Simulation summary

Hf3Fe2Ni (P4/mmm) (uniaxial strain ∥ [100]: +3%) was studied in DFT-PBEsol (remark: without LO-TO splitting), where its top optical phonon equals 221 cm-1. MgSc3O (Pm-3m) was studied in DFT-PBEsol (remark: without LO-TO splitting), where its top optical phonon equals 420 cm-1. Within EAM (force field), FePt2Ni (P4/mmm) (+1% biaxial strain in the (001) plane) (remark: without LO-TO splitting) is found to have a top optical phonon of 240 cm-1. Within PET-OMAD-S (machine-learned potential), Ag4Al (Immm) (at p = 5 GPa) (remark: without LO-TO splitting) is found to have a top optical phonon of 234 cm-1. Mg2STe (P3m1) (+1.5% biaxial strain in the (0001) plane) was studied in PET-OMAD-S (machine-learned potential) (remark: without LO-TO splitting), where its top optical phonon equals 334 cm-1. Ge2S3Se (Pm) was studied in rVV10 (remark: without LO-TO splitting), where its top optical phonon equals 340 cm-1. Within DFT-r2SCAN, lanthanum tantalate (I4_1/a) ((001) biaxial strain, ε = +2.4%) (remark: without LO-TO splitting) is found to have a top optical phonon of 814 cm-1. Measurements on unstrained LaTaO4 (P21/c) find a highest zone-centre phonon of 832 cm⁻¹ (polycrystal, 97.5% dense, infrared reflectivity fit). MgZnTe2 (Pmc21) was studied in DFT-r2SCAN (remark: without LO-TO splitting), where its top optical phonon equals 260 cm-1. Sr2Mg2Ag2Si3Ge (C2) was studied in PET-MAD-S 1.6 (machine-learned potential) (remark: without LO-TO splitting), where its top optical phonon equals 403 cm-1. Within DFT (LDA), KMgBi (P4/nmm) (at p = 8 GPa) (remark: without LO-TO splitting) is found to have a top optical phonon of 301 cm-1. Within DFT-PBEsol, Al5N2P2Sb (R3m) (remark: without LO-TO splitting) is found to have a top optical phonon of 696 cm-1. Zr2S (P6_3/mmc) (uniaxial strain ∥ [0001]: -0.75%) was studied in DFT (LDA) (remark: without LO-TO splitting), where its top optical phonon equals 340 cm-1.